Simulation summary

formula	symmetry	functional	remark	result	observed
Cd₆Zr₇Tc(BO₃)₁₄	R3̄, rhombohedral	r2SCAN	-	bulk modulus 143 GPa	-
Ca2Sb2O7	Fd-3m	r2SCAN+U	-	total magnetic moment per atom 0.0 μ_B/atom	-
Ir₅Si₄	P3̄m1, trigonal	r2SCAN	-	ρ 13.13 g/cm3; cohesive energy of the solid 6.57 eV/atom; N(E_F) 0.542 per eV per atom	-
LiTa(BO₃)₂	R3̄, rhombohedral	HSE06	-	calculated bandgap 5.8 eV	-
nickel arsenide	Cmcm, orthorhombic	r2SCAN	-	ρ 7.14 g/cm3; cohesive energy of the solid 3.94 eV/atom; N(E_F) 0.447 per eV per atom	NiAs (nickeline, P63/mmc): density 7.8 g/cm³ (printed as specific gravity)
La2Pd12Au5	R-3m	r2SCAN	-	total magnetic moment per atom 0.0 μ_B/atom	-
(1 0 0) Hf₂N₂Po surface	P2₁/c, monoclinic	r2SCAN	-	surface energy σ 0.5 J/m2	-
KCuTe	P6₃/mmc, hexagonal	the study of doping limits (r2SCAN+rVV10, against HSE06's band edges)	-	lowest Fermi level attainable by p-type doping, referenced to the VBM -1.38 eV; n-type pinning energy below the CBM 1.26 eV	-
Ge3As2P	C2/m	r2SCAN+rVV10	-	heat of formation 0.0 eV/atom	-
silicon nitride	P2/m, monoclinic	r2SCAN	-	mean atomic volume 12 Å³ per atom	Si3N4 (P63/m): volume 10.39 Å³/atom (150 K, diffraction)
Sn₃Se₂S	Pnma, orthorhombic	r2SCAN+rVV10	-	ionisation energy of a hydrogen-like donor 4.8 meV; effective donor Bohr radius a_D 50.0 Å; static permittivity ε_s in the screened Coulomb potential of a point charge 29.5	-
La23TcO24(O2)12	Pm	r2SCAN	the magnetic order is undecided	largest atomic magnetic moment 2.30 μ_B; magnetization 0.04 T; energy by which FM order is favored over the best competing order -1 meV per magnetic atom	-